formula  space group  system  functional  remark  result  measured
trigonal Mg3Hg3Se5Te  P3m1, No. 156  on the lattice of Cd3Hg3Se5Te  LDA  -  calculated band gap Eg 0.00 eV  -
tetragonal Sc4CS3  I4/mmm, No. 139  -  WC  doubtful: it includes the strain energy of another functional's geometry  heat of formation -1.82 eV per atom  -
rhombohedral Ga2Al2NSb3  R3m, No. 160  -  r2SCAN  -  volume 24.6 Å3/atom  -
orthorhombic In3GaSbAs3  Amm2, No. 38  +2.4% biaxial strain in the (100) plane  r2SCAN  -  maximum distance from In to its first-shell neighbors 2.849 angstrom; εzz (z normal to the (100) plane) -1.368 %  -
tetragonal CaGa6 intermetallic  P4/mmm, No. 123  -  r2SCAN  -  volume 19.8 Å3/atom  -
In4GeS3  I4/mmm  -1% uniaxial strain along [100]  HSE12  -  calculated band gap Eg 0.00 eV  -
TiCoSi  P4/nmm  -  r2SCAN  -  volume 13.1 Å3/atom  -
monoclinic TiW intermetallic  P2_1/m, No. 11  -  LAK  -  volume 16.8 Å3/atom  -
cubic BaCaGe2O6  Fm-3m, No. 225  -  HLE17  -  calculated band gap Eg 0.20 eV  -
trigonal Sr3TiAl2O9 (strontium titanium aluminum oxide)  P-3m1, No. 164  -  HSE06  without LO-TO splitting  highest optical phonon frequency at Γ 769 cm^-1  -
half-Heusler NbFeSb  -  -2% biaxial strain in the (001) plane  r2SCAN  -  lowest ω_opt(Γ) (< 0 if imaginary) 198.3 cm^-1; lattice thermal conductivity at 300 K, averaged over x, y and z 33.74 W m-1 K-1; lattice contribution to the thermal conductivity normal to the c axis at 300 K 34.87 W m-1 K-1; c-axis lattice thermal conductivity at 300 K 31.50 W m-1 K-1; Tr(κL)/3 at 300 K with zero isotopic mass variance 34.12 W m-1 K-1  unstrained NbFeSb (F-43m): thermal conductivity 17 W/(m K) (polycrystal, 295 K), thermal conductivity 17.3 W/(m K) (polycrystal, 99% dense, 295 K, less the electrons' part, laser flash)
orthorhombic Fe5Ru intermetallic  Cmmm, No. 65  -  r2SCAN  -  heat of formation 0.03 eV per atom  -
orthorhombic TaCuAl intermetallic  Imma, No. 74  -  PBEsol  -  room-temperature resistivity 23.8 μΩ-cm  -
monoclinic Ti2TaCu3 intermetallic  P2/m, No. 10  -  PBEsol  -  bulk elastic modulus 155 GPa  -
SrCaS2  P4/mmm  +3% biaxial strain in the (001) plane, other dimensions held  PBEsol  -  E_strain 17.55 meV/atom; average in-plane stress (σxx + σyy)/2 (tensile > 0) 3.727 GPa  -
triclinic AuSeBr  P-1, No. 2  -  r2SCAN+D3(BJ)  -  highest Γ-point phonon frequency of the simulation cell 256.6 cm^-1  -
rhombohedral Cs2B2ZrO6  R-3m, No. 166  -  B3PW91  doubtful: it relaxed to a cell whose proportions differ from the given one's by over 8%  calculated minimum vertical band gap 5.085 eV  -
monoclinic CuHg2InTe4 (copper mercury indium telluride)  Cm, No. 8  +2.4% biaxial strain in the (010) plane  r2SCAN  -  lowest ω_opt(Γ) (< 0 if imaginary) 21.18 cm^-1  -
GaAlO3  P21/m  -  LDA  without LO-TO splitting  highest optical phonon frequency at Γ 831 cm^-1  -
monoclinic Bi3SbS4Te2  Cm, No. 8  -  r2SCAN+D3(BJ)  -  bulk elastic modulus 34 GPa  -
orthorhombic Zn2HgSnS4 (zinc mercury tin sulfide)  Pmm2, No. 25  -  PBEsol  -  volume 18.7 Å3/atom  -
orthorhombic Zn7S6Te  Imm2, No. 44  -  PBEsol+D3(BJ)  doubtful: it includes the strain energy of another functional's geometry  heat of formation -0.78 eV per atom  -
tetragonal LiCa2PSe  P4/mmm, No. 123  -  HSE06  -  calculated minimum vertical band gap 2.044 eV  -
NbCuNi6  Cmmm  -  SevenNet-l3i5 (machine-learned potential)  -  modulus of rigidity (Hill average) 63.99 GPa; E_VRH 173.8 GPa; highest Γ-point phonon frequency of the simulation cell 288.6 cm^-1; energy of mixing ΔE_mix (reference states: NbNi3 and CuNi3, both in space group I4/mmm) -13.29 meV/atom; ν (Hill average) 0.358; longitudinal sound velocity vl (polycrystalline) 5.659 km/s  -